Calculations on SrSF₆ (C2) with GGA-PBEsol yield a density of 3.288 g/cm³ and an avg. NN distance at the Sr site (10 neighbors) of 2.692 Å.
With DFT-LDA, we obtain for HgCd₃Se₄ (P4̄3m) (remark: doubtful: it includes the strain energy of another functional's geometry) an E_mix (ref. CdSe and HgSe, both F4̄3m) of 3.313 meV/atom.
Calculations on PtFrClF₅ (Cm) with GGA-PBEsol yield a mean nearest-neighbour distance of Cl of 2.231 Å.
With r2SCAN0, we obtain for PbPdHf (F4̄3m) a calculated energy gap of 1.15 eV.
With PET-OMAD-S (machine-learned potential), we obtain for AuSr₂P (R3̄m) a Debye characteristic temperature from elastic data of 207.1 K.
With HSE, we obtain for ilmenite NbNaO₃ (under biaxial strain of +2% in the (0001) plane) a calculated minimum direct band gap of 5.511 eV. Experiment gives unstrained NbNaO3 (Pbcm) a smallest direct gap of 4.45 eV (295 K, spectroscopic ellipsometry).
With DFT-LDA, we obtain for LaInSiSn (Pmmm) an E_f of -0.46 eV per atom.
With r2SCAN+D4, we obtain for CuPS₃ (P4₂/mnm) (+1.2% strain applied along the [001] axis) an εs of 8.6.
With r²SCAN, we obtain for CuNa₂PS₄ (I4̄) (remark: doubtful) a harmonic mean of the directional hole effective masses of 1.813 m_0.
With GGA-PBEsol, we obtain for Sn₂ZrO₆ (P3̄1m) an elastic constant C33 of 224.1 GPa, an elastic constant C44 of 126.9 GPa, a Voigt-Reuss-Hill Poisson ratio ν_VRH of 0.289, an aggregate compressional wave velocity VP of 7.054 km/s, a vt (polycrystal) of 3.845 km/s and a Debye characteristic temperature from elastic data of 554.6 K.
With HSE, we obtain for Ni₂LiSi (Fm3̄m) (remark: without LO-TO splitting) an ω_max(Γ) of 516 cm⁻¹.
With HSE, we obtain for AuAgCuZn (F-43m) (remark: doubtful: it includes the strain energy of another functional's geometry) an E_f of -0.11 eV per atom.